Calculated properties

zinc-blende AlAs (space group F-43m) | DFT (PBE) | V/N: 23.6 Å³/atom [expt.: volume 22.67 Å³/atom (diffraction)]
ZrSiC2 (space group P3m1) | PET-OMAD-S (machine-learned potential) | V/N: 13.2 Å³/atom
K2TaNbO6 (space group Imm2) | PET-MAD-S 1.6 (machine-learned potential) | V/N: 12.9 Å³/atom
Li3AgCl4 (space group Pm-3m) | PW91 | V/N: 19.2 Å³/atom
WMoS2Te2 (space group Pm) | PBE+D3(BJ) | V/N: 21.3 Å³/atom
TaNb3N4 (space group Imm2) | DFT (PBEsol) | V/N: 10.6 Å³/atom
HfZrTi2Si8 (space group Cm) | SevenNet-l3i5 (machine-learned potential) | V/N: 15.4 Å³/atom
HfGeTe4 (space group Cmc2_1) | DFT (PBE) | V/N: 31.5 Å³/atom [expt.: volume 29.03 Å³/atom (290 K, diffraction)]
KCrAs2S7 (space group C2) | DFT (PBEsol) | V/N: 24.7 Å³/atom
Si2As2O (space group Cmc2_1) | DFT (PBEsol) | V/N: 19.7 Å³/atom
Al4AsP3 (space group Cm) | PET-OMat-S (machine-learned potential) | V/N: 21.5 Å³/atom
TiInO3 (space group R3c) | DFT (PBE) | V/N: 12.0 Å³/atom
HfTiSi2 (space group Pmc21) | DFT (PBE) | V/N: 16.1 Å³/atom
Se (space group C2) | rVV10 | V/N: 26.8 Å³/atom [expt.: Se (P21/c): volume 28.47 Å³/atom (173 K, diffraction)]
LaPdRuSn2 (space group I-4m2) | DFT (PBE) | V/N: 22.9 Å³/atom
FeNiTi2O6 (space group R3) | DFT (PBEsol) | V/N: 10.0 Å³/atom
BaSr3Zr2Sn2O12 (space group I4mm) | rigid-ion Morse (force field) | V/N: 14.1 Å³/atom
Ga6As3PN2 (space group P1) | PET-OMat-S (machine-learned potential) | V/N: 18.4 Å³/atom
GaAlAs2 (space group Pmn2_1) | DFT (PBEsol) | V/N: 22.8 Å³/atom
Sn3Te2 (space group P21/m) | MACE-MPA-0 (machine-learned potential) | V/N: 33.4 Å³/atom
NiSnSb2 (space group R3m) | DFT (LDA) | V/N: 26.9 Å³/atom
B2AsSb (space group R3m) | PET-OMat-S (machine-learned potential) | V/N: 16.2 Å³/atom
CoWP (space group Pnma) | PET-OMat-S (machine-learned potential) | V/N: 12.2 Å³/atom
TaWC2 (space group P4/mmm) | DFT (PBEsol) | V/N: 10.6 Å³/atom
α-cristobalite SiO2 (space group P4_12_12) | non-SCC DFTB (tight binding) | V/N: 13.5 Å³/atom [expt.: volume 14.27 Å³/atom (diffraction)]
anatase TiO2 (space group I41/amd) | DFT (LDA) | V/N: 11.0 Å³/atom [expt.: volume 11.36 Å³/atom (diffraction)]
Cs2AgInBr5Cl (space group I4mm) | DFT (PBEsol) | V/N: 31.8 Å³/atom
BaSrHfZrO6 (space group Pmmm) | r²SCAN+D3(BJ)-ATM | V/N: 14.3 Å³/atom
Zn3Cd2S4Se (space group Cm) | DFT (PBE) | V/N: 23.4 Å³/atom
Cs4Ba5Na3 (space group Amm2) | DFT (PBEsol) | V/N: 59.6 Å³/atom
L21 Ru2FeSi | DFT (PBE) | V/N: 12.9 Å³/atom
MnS2 (space group P-1) | PBE+D3(BJ) | V/N: 15.6 Å³/atom [expt.: MnS2 (Pa-3): volume 18.76 Å³/atom (diffraction)]